Compound & Symmetry & System & Method & Remark & E$_{vac}$ − E$_{CBM}$ [eV] & observed \\
\hline
KBiS$_2$ & R$\bar{3}$m & (11$\bar{2}$0) surface, film 6.1 angstroms in thickness & PBE0@PBE & - & 2.93 & - \\
Sn$_2$PbS$_3$ & P$\bar{3}$m1 & (10$\bar{1}$0) surface, film 14.5 angstroms in thickness & PBE & - & 4.06 & - \\
In$_2$SeS & Pmn2$_1$ & (100) surface, film 8.2 angstroms in thickness & SCAN & - & 4.43 & - \\
4H-SnS$_2$ & - & 2D sheet, 3L & LDA & - & 5.66 & SnS2 (P-3m1): electron affinity = 4.24 eV \\
zinc-blende HfC & F$\bar{4}$3m & (110) surface, film 14.1 angstroms in thickness & HSE06@PBE & - & 2.65 & - \\
CdSiP$_2$ & - & (11$\bar{2}$0) thin film, thickness: approx. 8 Å, indexing: ordered cell, substitution: Sb for outermost P & PBEsol & - & 4.42 & - \\
wurtzite ZnTe & P6$_3$mc & (11$\bar{2}$0) surface, film 6.4 angstroms in thickness & PBEsol & - & 3.55 & ZnTe (cubic, F-43m): electron affinity = 3.5 eV \\
NiClBr & R3m & sheet, 1 layer & PBE+D2 & doubtful & 5.05 & - \\
GeBiSbTe4 & R3m & free-standing 2D crystal, layer count 1 & rev-vdW-DF2 & doubtful & 4.96 & - \\
InGaMgO$_4$ & R3m & (11$\bar{2}$0) surface, film 6.7 angstroms in thickness & LDA & - & 4.53 & - \\
HfO2 & Pca21 & (100) surface, 7.8 Å film & HSE06@PBE & - & 2.42 & HfO2 (phase not stated): electron affinity = 2.5 eV \\
wurtzite GaP & P6$_3$mc & (10$\bar{1}$0) surface, film 10.0 angstroms in thickness & PBEsol & - & 3.92 & GaP (zincblende, F-43m): electron affinity = 3.65 eV (300 K) \\
PtS2 & P-3m1 & sheet, 1 layer & HSEsol & - & 4.44 & - \\
α-cristobalite GeO2 & P41212 & (100) surface, 5.0 Å film & PBE0@PBE & - & 3.95 & - \\
2H-WS2 & P63/mmc & sheet, 3 layers & r2SCAN+rVV10 & - & 4.08 & WS2 (R3m): electron affinity = 3.62 eV (film, 1 layer, inverse photoemission with UPS) \\
KI & - & (001) thin film, ca. 11 Å thick, outermost potassium exchanged for sodium & optB88-vdW & - & 2.52 & - \\